First-principles data

1. Mg2Si [Fm-3m]: DFT (PBEsol) cell volume per atom 21 Å³/atom [measured: volume = 21.22 Å³/atom (diffraction)]
2. B2 PdIn: r2SCAN meta-GGA cell volume per atom 17 Å³/atom
3. hexagonal S1 Zn1 [#194]: PBE+D3(BJ) cell volume per atom 16 Å³/atom [measured: S1 Zn1 (16-layer polytype, P63mc): volume = 19.78 Å³/atom (diffraction)]
4. Ga1 Sb1, at 4 GPa: r2SCAN+D4 cell volume per atom 27 Å³/atom
5. SnB3 [R-3m]: DFT-LDA cell volume per atom 11 Å³/atom
6. fluorite-type AuIn2, +1.6% biaxial strain in the (001) plane: r2SCAN meta-GGA cell volume per atom 24 Å³/atom [measured: unstrained AuIn2 (Fm-3m): volume = 22.91 Å³/atom (diffraction)]
7. Ge3Si [P-4m2]: GFN1-xTB (tight binding) cell volume per atom 24 Å³/atom
8. Hf2Ni [I4/mcm]: DFT (PBEsol) cell volume per atom 17 Å³/atom [measured: volume = 17.95 Å³/atom (diffraction)]
9. Se1 Zn1, -1% uniaxial strain along [111]: MACE-MPA-0 (machine-learned potential) cell volume per atom 24 Å³/atom [measured: unstrained Se1 Zn1 (F-43m): volume = 22.76 Å³/atom (diffraction)]
10. trigonal ordered Mg0.5Zn0.5Se [#156]: revPBE cell volume per atom 27 Å³/atom
11. rocksalt ScSb: DFT (PBEsol) cell volume per atom 24 Å³/atom [measured: volume = 25.14 Å³/atom (diffraction)]
12. InAlP2 [P-4m2], -3.6% uniaxial strain along [100]: GFN1-xTB (tight binding) cell volume per atom 23 Å³/atom
13. tetragonal B1 Ge1 Li1 O4 [#82], -0.8% biaxial strain in the (001) plane: PET-OMat-S (machine-learned potential) cell volume per atom 10 Å³/atom [measured: unstrained B1 Ge1 Li1 O4 (I-4): volume = 9.99 Å³/atom (diffraction)]
14. CsCl-type MgLa, -2% uniaxial strain along [001]: r2SCAN meta-GGA cell volume per atom 31 Å³/atom [measured: unstrained MgLa (Pm-3m): volume = 31.17 Å³/atom (diffraction)]
15. tetragonal Pt2Si: r2SCAN meta-GGA cell volume per atom 15 Å³/atom [measured: volume = 15.49 Å³/atom (diffraction)]
16. 3C-GeC: GFN1-xTB (tight binding) cell volume per atom 12 Å³/atom
17. B4 MgSe: DFT (PBEsol) cell volume per atom 26 Å³/atom
18. In1 P1, -1.2% uniaxial strain along [111]: GFN1-xTB (tight binding) cell volume per atom 27 Å³/atom [measured: unstrained In1 P1 (F-43m): volume = 25.27 Å³/atom (diffraction)]
19. D022 NbAl3: DFT (PBE) cell volume per atom 16 Å³/atom
20. tetragonal N3 Rb1 [#123], +3% biaxial strain in the (100) plane: PET-MAD-S 1.6 (machine-learned potential) cell volume per atom 20 Å³/atom
21. CaNi2P2 [I4/mmm]: r2SCAN meta-GGA cell volume per atom 14 Å³/atom
22. CsCl-type MgPd, +2% biaxial strain in the (001) plane: PET-OMAD-S (machine-learned potential) cell volume per atom 16 Å³/atom [measured: unstrained MgPd (Pm-3m): volume = 15.19 Å³/atom (diffraction)]
23. Cd2SSe [P-4m2], +1% uniaxial strain along [001]: DFT (PBEsol) cell volume per atom 27 Å³/atom
24. tetragonal C1 Li2 N2 [#139], +3% biaxial strain in the (001) plane: DFT (PBEsol) cell volume per atom 12 Å³/atom [measured: unstrained C1 Li2 N2 (I4/mmm): volume = 11.78 Å³/atom (diffraction)]
25. Ruddlesden-Popper Sr2TiO4, -1% biaxial strain in the (001) plane: PET-MAD-S 1.6 (machine-learned potential) cell volume per atom 13 Å³/atom [measured: unstrained Sr2TiO4 (I4/mmm): volume = 13.58 Å³/atom (diffraction)]
26. trigonal Al2 In1 P3 [#156]: PET-MAD-S 1.6+D3(BJ) (machine-learned potential) cell volume per atom 22 Å³/atom
27. rhombohedral N2 Si1 Ti1 [#166]: PET-MAD-S 1.6 (machine-learned potential) cell volume per atom 9 Å³/atom
28. rutile-type SiO2: DFT (PBEsol) cell volume per atom 8 Å³/atom [measured: volume = 7.75 Å³/atom (diffraction)]
29. rhombohedral C2 Hf1 Ta1 V1 [#160]: DFT (PBEsol) cell volume per atom 12 Å³/atom
30. alpha-rhombohedral B, -3% biaxial strain in the (0001) plane: optB86b-vdW cell volume per atom 7 Å³/atom [measured: unstrained B (R-3m): volume = 7.32 Å³/atom (diffraction)]
31. antifluorite Li2Te: DFT (PBE) cell volume per atom 23 Å³/atom [measured: volume = 22.93 Å³/atom (diffraction)]
32. hexagonal Nb1 P2 [#191]: r2SCAN+D3(BJ) cell volume per atom 14 Å³/atom